[r2SCAN meta-GGA] GeSi2O6 (space group C2), neutral Ge monovacancy (VGe), supercell of 36 atoms: mean outward shift of the defect site's first shell of neighbours = -0.028 Å, largest shift of a host atom = 0.380 Å
[r2SCAN meta-GGA] Li2CO3 (space group P21/m): calculated band gap = 5.62 eV [experimental value: Li2CO3 (C2/c): optical gap = 7.5 eV (roughly, between 7.1 and 7.6 eV by the onset's assumed shape, at 295 K, by reflection electron energy loss spectroscopy)]
[HSE06 hybrid DFT] GeSb2Te4 (space group R3m), sheet, 1 layer (remark: doubtful: the step to a band edge, which was taken from another method's bands, may not hold here): calculated band gap = 0.66 eV
[PET-MAD-S 1.6 (machine-learned potential)] GaAlNP (space group R3m): elastic constant C44 = 45.99 GPa
[PBE+D3(BJ)] Al6C3N2 (space group R-3m), neutral Al monovacancy (VAl) (next to 1 C and 3 N), 33-atom cell, chemical potentials of the pure elements (remark: doubtful: it includes the strain energy of another functional's geometry): formation energy = 5.73 eV
[PET-OMAD-S+D3(BJ) (machine-learned potential)] W4Se7S (space group R3m): volume = 18.5 Å³/atom
[r2SCAN meta-GGA] La3SiI5 (space group P-1): formation energy = -1.65 eV/atom
[GGA-PBEsol] (101)-oriented ThCr2Si2-type SrCo2P2 surface, film 10.6 angstroms in thickness: mean distance to the nearest neighbour = 2.338 Å, distance between the film's outermost nuclei = 9.617 Å, shortest distance between two atoms = 2.098 Å
[PBE+D3(BJ)] ordered SnS0.5Se1.5 (space group C2/m): lattice constant a = 24.75 Å, lattice constant b = 3.800 Å, lattice constant c = 6.573 Å, density = 5.641 g/cm³, mean distance to the nearest neighbour = 2.680 Å, β of the conventional cell = 105.3 °
[WC] LaMnRuSi2 (space group I-4m2): density of states within about 0.2 eV of the Fermi level = 0.421 states/eV per atom, spin polarisation near the Fermi level = 11.09 %, largest spin moment on one atom = 2.532 μB
[GGA-PBEsol] (100)-oriented W2Mo5 surface (space group C2/m), film 4.7 angstroms in thickness: surface energy = 3.65 J/m2
[r2SCAN meta-GGA] Sn (space group Fm-3m), (111) surface, 5.6 Å film: work function = 4.15 eV [experimental value: Sn (I41/amd): work function = 4.5 eV]
[GGA-PBEsol] (110)-oriented B2 CsH surface, film 21.8 angstroms in thickness (remark: doubtful: it includes the strain energy of another functional's geometry): surface energy = 0.19 J/m2
[PET-OMat-S (machine-learned potential)] In2GaAlSe6 (space group R3): formation energy = -0.51 eV/atom
[GGA-PBEsol] tetragonal Cu2HgI4: formation energy = -0.38 eV/atom
[PBE+D3(BJ)] Cu2WP2Cl2 (space group Fmm2), ultrathin sheet, 3-layer stack: calculated band gap = 0.00 eV
[HSE06@PBE] rhombohedral MoS2, ultrathin sheet, 4-layer stack (remark: doubtful): ionization potential = 5.46 eV [experimental value: MoS2 (2H monolayer, P63/mmc): ionisation energy = 6.02 eV (monolayer, UPS)]
[r2SCAN+rVV10] W4SeTe7 (space group Cm), neutral O interstitial, 24-atom cell: largest shift of a host atom = 0.091 Å
[AM05] InAlPSb (space group R3m), neutral Al-on-Sb antisite, 28-atom cell: density of states within about 0.4 eV of the Fermi level = 0.327 states/eV per atom
[RPBE] (100)-oriented Ti2Mo3 surface (space group C2/m), film 6.3 angstroms in thickness: work function = 2.61 eV
[GGA-PBEsol] D03 Mg3La: lattice constant a = 7.426 Å, density = 3.436 g/cm³, mean distance to the nearest neighbour = 3.215 Å, mean distance from Mg to its 8 nearest neighbours = 3.215 Å [experimental value: a = 7.48 Å (BiF3 type (D03))]
[PET-OMat-S (machine-learned potential)] ZrSnS2Se2 (space group Pm), neutral S monovacancy (VS) (next to 1 Sn and 2 Zr), 24-atom cell, chemical potentials of the pure elements (remark: doubtful: it includes the strain energy of another functional's geometry): formation energy = 1.52 eV
[r2SCAN meta-GGA] Pd4Se (space group P-421c): density of states within about 0.2 eV of the Fermi level = 0.443 states/eV per atom
[HSE06@PBE] (10-10)-oriented wurtzite Si0.5Ge0.5 surface, 10.1-Å-thick slab passivated with hydrogen (remark: doubtful: differences from other cells or methods may come from unequal k-meshes, smearings or other settings): calculated band gap = 1.47 eV [experimental value: Si0.5Ge0.5 (alloy, amorphous): optical gap = 1.45 eV (film, hydrogenated a-Si,Ge:H, about 50 at.% Ge, glow discharge, Tauc plot)]